Ga2AlBN4 in P-42m, (001) plane strained biaxially by +2.25%, remaining dimensions unchanged by PBEsol -> average distance from each atom to its closest neighbor 1.769 Å, d_min(Al–first shell) 1.917 Å, largest Al–ligand distance in the first coordination shell 1.917 Å
B2 ruthenium aluminide in Pm-3m by rev-vdW-DF2 -> density of states within about 0.2 eV of the Fermi energy 0.798 states/eV per atom, average Fermi velocity 5.538 10⁵ m/s, free-carrier plasma energy averaged over all directions 7.787 eV, product of resistivity and electron mean free path, averaged over directions 5.578 10⁻¹⁶ Ω m²
diamond cubic Si in Fd-3m by r²SCAN -> V/N 20 Å3/atom; vs measured: volume 20.02 Å³/atom (diffraction)
MoRuRhAl in P4mm by PET-OMat-S (machine-learned potential) -> c44 143.6 GPa, polycrystalline Poisson's ratio ν (Hill average) 0.290, longitudinal acoustic velocity (polycrystalline average) 6.248 km/s, polycrystalline shear wave velocity 3.400 km/s, elastic-constant Debye temperature TD 466.7 K